| Crystal | Symmetry | Case | Functional | Remark | Result | experiment |
|---|---|---|---|---|---|---|
| LuRh6SiP3 | P-6m2 | (20-21) surface | RPBE | - | RPBE ΔE_ads(*N) 0.25 eV; RPBE ΔE_ads(*O) -0.25 eV; difference in energy of adsorption (N minus O) at the GGA-RPBE level 0.50 eV | - |
| orthorhombic La2NiI | Pnma | - | r2SCAN+rVV10 | - | density 6.46 g/cc; formation energy with respect to competing phases 42 meV atom⁻¹; cohesive energy (E_coh) 4.47 eV atom⁻¹; DOS at the Fermi level 0.57 per eV per atom | - |
| tetragonal BeAu2I4 | I4_1/a | - | r2SCAN+rVV10 | - | magnetization M 0.00 μ_B/atom | - |
| monoclinic NaYCl4 | P2/c | - | r2SCAN+rVV10 | - | average volume per atom 26.6 Å3/atom | - |
| WS2–MoS2 mixed crystal with 20% MoS2 and Ta impurities at a density of 10^17.5 cm⁻³ (growth conditions: 1025 °C, anion share 0.7) | - | - | VASP (PBEsol) | - | log10 of the free hole concentration p in cm⁻³ 17.19; chemical potential excess over saturation -1.57 eV | - |
| rhombohedral Mg3Ni7B2 (10-11) surface | R-3m | NSP calculation | r²SCAN | - | surface energy σ 2.01 J/m2 | - |
| tetragonal Sr2MnSbO6 | I4/m | - | r2SCAN+U | - | calculated direct band gap 1.52 eV | - |
| orthorhombic TlCuZrSe3 | Cmcm | - | PET-MAD corrected by r2SCAN, by classical dynamics | an upper limit | log Cu tracer diffusivity (or upper bound) in the defect-free crystal at 600 K -8.26 log₁₀ of cm²/s; log₁₀ Cu-ion conductivity (or upper bound) of the defect-free crystal at 600 K from MD with a DFT-corrected potential -3.95 S/cm | - |
| cubic MgCuAs (100) surface | F-43m | - | r²SCAN | - | work function φ 3.81 eV | - |
| Rb2H2TeO5 | P-1 | - | HSE06 | - | calculated direct band gap 4.65 eV | - |
| crystal of ZnO with lithium doping of 10^15.1 per cm³, thermally annealed at 1100 °C following 1300 °C growth at anion share 1 under hydrogen at 10^0 bar | - | - | VASP (PBEsol with hybrid band edges) | hydrogen from H2 or its compound with the anion, whichever gives it the lower chemical potential | acceptor energy level 0.400 eV | - |
| tetragonal BaHo2NiO5 | P4/mbm | - | r²SCAN | - | average volume per atom 12.9 Å3/atom | BaHo2NiO5 (Immm): volume 13.66 Å³/atom (diffraction) |